Crystal	Symmetry	Functional	Bulk modulus [GPa]	experimental value
SbTeSe	C2/m	r2SCAN+D4	24	-
Nb3InN	Cmcm	r2SCAN meta-GGA	172	-
pseudobrookite-type trititanium pentoxide	-	r2SCAN meta-GGA	195	-
CoAl2	Fm-3m	DFT (PBEsol)	126	-
CuAu-type copper indium diselenide	-	r2SCAN meta-GGA	62	CuInSe2 (chalcopyrite, I-42d): bulk modulus = 48 GPa
IrV2O6	P2_1/c	r2SCAN meta-GGA	215	-
Li6MgU2O7N2	C2/m	r2SCAN meta-GGA	104	-
Ba3Pt	P-3m1	r2SCAN+rVV10	14	-
InZr2Se4	P2/m	r2SCAN+rVV10	35	-
LaFeGe2O7	P2_1/c	r2SCAN+U	135	-
SnCl3	R-3c	r2SCAN+rVV10	20	-
MgIrSbS3	P2_1	r2SCAN+rVV10	103	-
cadmium diphosphide (CdP2)	P4_32_12	r2SCAN+rVV10	67	-
rock-salt GaTe	Fm-3m	r2SCAN+rVV10	57	GaTe (C2/m): bulk modulus = 30 GPa (lattice constants under pressure)
lanthanum copper oxysulfide (LaCuOS)	P4/nmm	r2SCAN meta-GGA	91	-
MgSi2C2	R-3m	r2SCAN meta-GGA	168	-